Calculated properties

Q: What does HSEsol give for cesium hexachlorotantalate (C2/c, monoclinic)?
A: The calculated band gap is 4.06 eV.

Q: What does r2SCAN+rVV10 give for Ca2FeIrO6 (P21/c, monoclinic)?
A: The calculated band gap is 0.14 eV.

When Ge2Sb2Te5 (P-3m1) is measured, the optical gap is 0.5 eV (hexagonal).
Q: What does HSE06 hybrid DFT give for hexagonal Ge2Sb2Te5 (P-3m1)?
A: The calculated band gap is 0.58 eV.

Task: estimate the DFT (PBE) result for CaUTe2 (P4/mmm, tetragonal).
Answer: calculated band gap 0.00 eV

Q: What does HSE06 with spin-orbit coupling give for Cu2ZnGeTe4 (I-4, tetragonal)?
A: The calculated band gap is 0.48 eV.

Task: estimate the HSE06 hybrid DFT result for LiLuOF2 (P21/m, monoclinic).
Answer: calculated band gap 6.53 eV

Task: estimate the r2SCAN+rVV10 result for Cs2LiInCl6 (R-3m, rhombohedral).
Answer: calculated band gap 4.00 eV

Task: estimate the r2SCAN+U result for Cd3Ga12V2O24 (P1).
Answer: calculated band gap 0.81 eV

Q: What does HSE06 hybrid DFT give for NaCrF4 (P21/c, monoclinic)?
A: The calculated band gap is 5.08 eV.

Q: What does GW (G0W0@r2SCAN) give for K3Mg2F7 (I4/mmm, tetragonal)?
A: The calculated band gap is 11.48 eV.

Task: estimate the r2SCAN meta-GGA result for Ti3Pt4As4 (P-43m, cubic).
Answer: calculated band gap 0.81 eV

Q: What does HSE06 hybrid DFT give for elpasolite Cs2NaScF6 (Fm-3m)?
A: The calculated band gap is 9.43 eV.

Q: What does DD-r2SCANH give for Na2Mg(CO3)2 (R-3, rhombohedral)?
A: The calculated band gap is 9.56 eV.

Q: What does r2SCAN+rVV10 give for Rb2PbCrBr6 (P-1, triclinic)?
A: The calculated band gap is 1.42 eV.

Task: estimate the DFT (PBE) result for Ba2HoBiO6 (Fm-3m, cubic) (remark: 4f levels left out).
Answer: calculated band gap 1.86 eV

As measured, Ba2BiTaO6 (R-3) has a band gap of 3.2 eV (film, 40 nm, optical absorption).
Task: estimate the HSEsol result for rhombohedral double perovskite Ba2BiTaO6.
Answer: calculated band gap 3.47 eV